How well do first-principles methods describe C10H10N2O2 (P21/c)?

Volume
- calculated, r2SCAN+rVV10: 9.4 Å³/atom
- experiment: 9.60 Å³/atom (98 K, diffraction)
- experiment: 9.93 Å³/atom (150 K, diffraction)